Calculated properties

HgO in P3221 was studied in r2SCAN+D3(BJ), where its average volume per atom equals 16.2 Å³ per atom. When HgO (Imm2) is measured, the volume is 16.13 Å³/atom (diffraction).

Within r²SCAN, Hg4STe2Se in Pmm2 is found to have an average volume per atom of 31.6 Å³ per atom.

the barium calcium niobium oxide BaCaNb2O6 in P4/mmm was studied in SevenNet-l3i5 (machine-learned potential), where its average volume per atom equals 13.8 Å³ per atom.

Within GGA-PBEsol, the barium tin zirconium oxide BaSnZr2O6 in Pmm2 is found to have an electron effective mass of 0.79 m0.

Within PET-OMAD-S+D3(BJ) (machine-learned potential), BaB6 in Pm-3m (remark: without LO-TO splitting) is found to have a highest optical phonon frequency at Γ of 1116 1/cm.

Within GGA-PBE, Mg2Zn2S3Se in P1 (P1 order with 67% unlike pairs) (remark: doubtful: it relaxed to a cell whose proportions differ from the given one's by over 8%) is found to have an average volume per atom of 22.4 Å³ per atom.

ordered Mg0.75Zn0.25O in Cmmm was studied in HSEsol, where its calculated Eg (direct) equals 5.225 eV.

Within PET-MAD-S 1.6 (machine-learned potential), the titanium tungsten carbide Ti5WC3 in Cm is found to have a formation energy from the elements of -0.71 eV atom⁻¹.

Within LDA, HfTaS3Se in P3m1 is found to have a density of electronic states g(E) within roughly 0.2 eV on either side of the Fermi level of 0.376 states/eV per atom.

Within MACE-MPA-0 (machine-learned potential), HfVSe4 in Pc is found to have a Voigt–Reuss–Hill shear modulus of 22.09 GPa, a Young's modulus (Voigt–Reuss–Hill average) of 56.60 GPa, a VRH Poisson's ratio of 0.281, a longitudinal sound speed in the polycrystalline material of 3.207 km s⁻¹, a polycrystalline transverse sound velocity of 1.770 km s⁻¹ and a θD from elastic constants of 211.5 K.

Ge3Si3N8 in C2 (+3% biaxial strain in the (001) plane) was studied in GGA-PBE (remark: doubtful), where its reciprocal of the direction-averaged inverse hole effective mass equals 1.385 m0.

Within vdW-DF-cx, CdZrO2Br2 in P4mm (remark: doubtful: it includes the strain energy of another functional's geometry) is found to have a formation energy from the elements of -2.27 eV atom⁻¹.